Simulation summary

r2SCAN+rVV10 run on Al3Y6LiS14 (P3, #143) finished: shear modulus = 40 GPa, elastic modulus = 100 GPa
r²SCAN run on CuPdMg4 (I422, #97), spin-orbit: if heavy finished: r2SCAN square-wire resistivity ρ (w = 8 nm, T = 300 K, any SOC correction included) = 18.7 μΩ·cm
Boltzmann equation in r2SCAN+U run on Ni5O8 (Imm2) (remark: without scattering by spins) finished: κ_L,max/κ_L,min (r2SCAN+U, 300 K) = 1.7, smallest principal value of the r2SCAN+U lattice thermal conductivity tensor at 300 K = 8.57 W/(m K), κ_l,avg (300 K, phonon BTE, r2SCAN+U) = 10.69 W/(m K)
HSE run on NaZnSb (Pnma) finished: lattice thermal conductivity along the a axis at 300 K from the Boltzmann transport equation with HSE06 = 1.06 W/(m K), b-axis lattice thermal conductivity at 300 K (HSE06, phonon BTE) = 1.77 W/(m K), lattice thermal conductivity along the c axis at 300 K (BTE, HSE06) = 1.74 W/(m K), mean free path above which phonons carry half of the heat at 300 K (Boltzmann transport, HSE06) = 9.7 nm, average isotopically pure lattice thermal conductivity at 300 K (BTE, HSE06) = 1.53 W/(m K), 4ph share of the total scattering rate of heat-carrying phonons at 300 K (HSE06 phonon BTE) = 10.0 %; vs measured: NaZnSb (P4/nmm): thermal conductivity 1.5 W/(m K) (polycrystal, 100% dense, 295 K, less the electrons' part, total less Wiedemann-Franz part)
r2SCAN+rVV10 run on In4CoCu11S16 (P-4, #81) finished: bulk modulus B = 85 GPa
r²SCAN run on AlLiS2 (I-42d, #122), temperature: 300 finished: lattice thermal conductivity along the most conductive direction at 300 K (BTE, r2SCAN) = 25.49 W/(m K), directionally averaged lattice thermal conductivity κ_l at 300 K for a monoisotopic composition (Peierls–Boltzmann equation, r2SCAN) = 21.30 W/(m K), fractional four-phonon contribution to the inverse lifetime of heat-carrying phonons at 300 K from Boltzmann transport theory at the r2SCAN level = 11.2 %, cutoff MFP giving half of the total lattice thermal conductivity at 300 K by the BTE with the r2SCAN meta-GGA = 118.8 nm, lattice thermal conductivity κ_a at 300 K from r2SCAN BTE calculations = 18.71 W/(m K), κ_lat,b (300 K, BTE, r2SCAN) = 18.71 W/(m K)
r2SCAN, for the best-conducting or the mean polarisation run on La3NaO4 (Pm-3m, #221) finished: lowest plasmon energy ħω_p (highest-conductivity or averaged polarization) = 2.37 eV
HSE run on In3Bi2Sb4S12Cl3 (C2/m, #12) finished: calculated energy gap = 1.98 eV
r²SCAN run on ZrCaSiF2 (P3m1, #156) (remark: without LO-TO splitting) finished: highest optical phonon frequency at Γ = 367 cm⁻¹
B3LYP run on MgGe3Se4 (R3, #146) (remark: without LO-TO splitting) finished: highest optical phonon frequency at Γ = 234 cm⁻¹
r²SCAN run on Ga2Cd2TlK3Rb2Se8 (P2_1, #4) finished: density ρ = 4.36 g/cm^3, E_compound − E_competing phases = 5 meV/atom, cohesive energy = 2.98 eV atom⁻¹
r2SCAN+rVV10 run on Sr3Ge2P2 (P21/m), (10-2) surface finished: surface energy per unit area = 0.67 J/m2
HSE run on B3N3H2 (Pmmn, #59) finished: calculated smallest valence-to-conduction band separation at the same k-point = 5.61 eV
HSE06+D3 run on Al2GeTe4 (R-3m) finished: net magnetic moment μ = 0.00 μB/atom
at 0 K, r2SCAN run on Al8Bi3La5O24 (R3, #146) finished: largest clamped electro-optic coefficient = 10.70 pm/V, clamped n³r along the optimal direction = 115.1 pm/V, maximum clamped n³r/ε (ε along the applied field) = 2.52 pm/V
GGA-PBEsol run on Cu7MgGe8O24 (P2/m) finished: bulk modulus B = 31 GPa
Boltzmann equation in the hybrid HSE06, with B's mass set to 27 run on calcite-type AlBO3 (R-3c), temperature: 300, grain: 20, mass of: B, mass: 27.0 finished: ⟨κ_l⟩ (300 K, BTE, HSE06, one element assigned a different mass) = 36.47 W/(m K), κ_L along the highest-κ_L direction with one element's mass modified (BTE, HSE06, 300 K) = 37.44 W/(m K), smallest principal value of the HSE06 BTE lattice thermal conductivity tensor at 300 K with the mass of one element artificially altered = 34.52 W/(m K), κ_L,max/κ_L,min at 300 K (HSE06 phonon BTE, mass of one element altered) = 1.08, average κ_L without isotope scattering at 300 K (HSE06 BTE, one element's mass modified) = 38.19 W/(m K), average phonon linewidth-to-frequency ratio at 300 K from the HSE06 Boltzmann transport equation with the mass of one element altered = 0.63 %
r2SCAN+rVV10 run on ZrScN (P-6m2, #187) finished: density ρ = 5.26 g/cm^3, E_compound − E_competing phases = 88 meV/atom, cohesive energy = 6.42 eV atom⁻¹, N(E_F) = 0.30 per eV per atom
r2SCANh, of the electrons alone, at long wavelengths run on MoLa2O6 (I4_1/acd, #142) finished: optical birefringence = 0.015, refractive index (RI) = 2.003
isotropic Eliashberg theory in r2SCAN run on Al3Ca (R-3m, #166), spin-orbit: if heavy finished: isotropic Eliashberg T_c = 1.2 K
r²SCAN run on Ga2CuCo8Ta9Ge7 (I-4m2, #119) finished: bulk modulus B = 198 GPa
r²SCAN run on ZnCu3S4 (P-43m, #215) finished: net magnetic moment μ = 0.00 μB/atom
r²SCAN run on Al2Mg3Si6O18 (Cccm, #66) finished: formation energy per atom = -3.08 eV atom⁻¹
r²SCAN run on Tc5Si3 (P63/mcm) finished: atomic volume = 13.4 Å3/atom